Simulation summary

Compound; Space group; Case; Functional; Remark; Result; measured
CdZn3PbO6; R3m; -; GGA-PBEsol; -; E_f -1.16 eV/atom; -
SrZrSb; I4/mmm; -; DFT-LDA; doubtful: it includes the strain energy of another functional's geometry; E_f -0.77 eV/atom; -
wurtzite ZnTe; P63mc; +1% uniaxial strain along [11-20]; AM05; -; conduction-band effective mass 0.09 m_0; unstrained ZnTe (phase not stated): electron mass = 0.122 m_e (3.5 K, cyclotron resonance)
monoclinic Ca2CoZnO6; #12; -; r2SCAN meta-GGA; -; E_f -1.89 eV/atom; -
monoclinic C4H4O2; #4; at 2 GPa; DFT-LDA; -; conduction-band effective mass 1.64 m_0; -
monoclinic Ti2HfS4Se2; #8; at 4 GPa; OFR2; -; electronic DOS in a window of about ±0.2 eV centered on the Fermi energy 0.133 states/eV per atom; -
triclinic CuAgCdPbSe2Te2; #1; -; PET-MAD-S 1.6 (machine-learned potential); -; E_f -0.30 eV/atom; -
trigonal ordered In0.5Ga0.5S0.25Te0.75; #156; -; r2SCAN+D3(BJ); -; calculated energy gap 0.65 eV; -
CaFeSb2; P4/nmm; -; r2SCAN meta-GGA; -; total magnetic moment per atom 0.00 Bohr magnetons per atom; -
CoPtNi5; R3m; -; EAM (force field); -; V/N 11.5 Å³/atom; -
monoclinic C2H2Cl4; #14; -; r2SCAN+rVV10; doubtful; orientationally averaged effective hole mass (harmonic average) 2.782 m_0; -
hexagonal Ne; #194; -; HSE06+D3; -; calculated energy gap 14.73 eV; Ne (Fm-3m): band gap = 21.48 eV
orthorhombic Pb2GeMgTe4; #65; at 2 GPa; GGA-PBEsol; -; calculated energy gap 0.00 eV; -
tetragonal ScRhIn5; #123; -; HSE06 hybrid DFT; -; electronic DOS in a window of about ±0.2 eV centered on the Fermi energy 0.248 states/eV per atom; -
trigonal ordered Hf1.5Ti0.5CS; #156; -; PBEsol+DMFT; -; "largest screened d-shell local moment in the paramagnetic phase 0.071 Bohr magnetons; max. d-shell μ_inst 1.556 Bohr magnetons; QP mass enhancement 1.068"; -
hexagonal Sb3Se4; #176; -; SG4; -; V/N 26.2 Å³/atom; -